Calculated properties

Within r2SCAN+rVV10, Cs2Na2HfSe4 (C222) (remark: doubtful: it includes the strain energy of another functional's geometry) is found to have an E$_{form}$ of -1.47 eV per atom.

Within GGA-PBEsol, V$_2$FeCo$_3$ (#5) is found to have an E$_{form}$ of -0.09 eV per atom.

Ca$_2$V$_2$Ni$_{11}$Pd (#139) was studied in BEEF-vdW (remark: doubtful: it includes the strain energy of another functional's geometry), where its E$_{form}$ equals -0.06 eV per atom.

Al4NAs2Sb (R3m) was studied in MS-PBEl (remark: doubtful: it includes the strain energy of another functional's geometry), where its E$_{form}$ equals -0.27 eV per atom.

Within GGA-PBEsol, MnAu$_2$Ga (#225) is found to have an E$_{form}$ of -0.09 eV per atom.

Within r²SCAN, ordered WSe$_{0.25}$Te$_{1.75}$ (#6) (remark: doubtful: it includes the strain energy of another functional's geometry) is found to have an E$_{form}$ of -0.14 eV per atom.

Within r²SCAN, Al$_7$PSb$_6$ (#119) is found to have an E$_{form}$ of -0.30 eV per atom.

FePt$_3$ (#139) was studied in DFT-LDA, where its E$_{form}$ equals -0.12 eV per atom. Experiment gives FePt3 (Pm-3m) a formation enthalpy of -82.78 kJ/mol, or -0.2145 eV/atom (high-temperature direct synthesis calorimetry).

SrAu$_2$P$_2$ (#139) was studied in WC (remark: doubtful: it includes the strain energy of another functional's geometry), where its E$_{form}$ equals -0.49 eV per atom.

Mg$_4$PtCu$_3$ (#123) was studied in SevenNet-0 (machine-learned potential), where its E$_{form}$ equals -0.30 eV per atom.

Within GGA-PBEsol, YZr2Co4Zn (R-3m) is found to have an E$_{form}$ of -0.20 eV per atom.

Cr$_6$FeNi$_5$ (#71) was studied in SCAN+rVV10 (remark: doubtful: it includes the strain energy of another functional's geometry), where its E$_{form}$ equals 0.26 eV per atom.

Within r2SCAN-L, TaMoCo$_{10}$ (#148) (remark: doubtful: it includes the strain energy of another functional's geometry) is found to have an E$_{form}$ of 0.07 eV per atom.

InTlF6 (R-3) was studied in WC (remark: doubtful: it includes the strain energy of another functional's geometry), where its E$_{form}$ equals -2.12 eV per atom.

Within PET-OMat-S (machine-learned potential), Nb$_3$W$_5$ (#229) is found to have an E$_{form}$ of -0.03 eV per atom.

CaIr$_2$Pb$_7$ (#139) was studied in PET-OMat-S (machine-learned potential), where its E$_{form}$ equals -0.03 eV per atom.

C$_2$H$_9$N$_4$O$_4$As (#9) was studied in SevenNet-0+D3(BJ) (machine-learned potential), where its E$_{form}$ equals -0.67 eV per atom.

Within SevenNet-l3i5 (machine-learned potential), Ag$_4$In$_3$Sn$_2$Sb (#156) is found to have an E$_{form}$ of 0.00 eV per atom.

In$_2$BiSb (#115) was studied in SevenNet-0+D3(BJ) (machine-learned potential), where its E$_{form}$ equals 0.04 eV per atom.

SrSO$_3$ (#11) was studied in r²SCAN, where its E$_{form}$ equals -2.41 eV per atom. As measured, SrSO3 (phase not stated) has a formation enthalpy of -1177 kJ/mol, or -2.44 eV/atom (298 K).

Within r²SCAN, Sn$_3$Sb$_2$Se$_6$ (#162) is found to have an E$_{form}$ of -0.28 eV per atom.

CdZnHfSe$_4$ (#82) was studied in GGA-PBEsol, where its E$_{form}$ equals -0.72 eV per atom.

TiBiO$_3$ (#167) was studied in vdW-DF2, where its E$_{form}$ equals -2.30 eV per atom.

Within GGA-PBEsol, Mg3Al (I4/mmm) is found to have an E$_{form}$ of 0.02 eV per atom.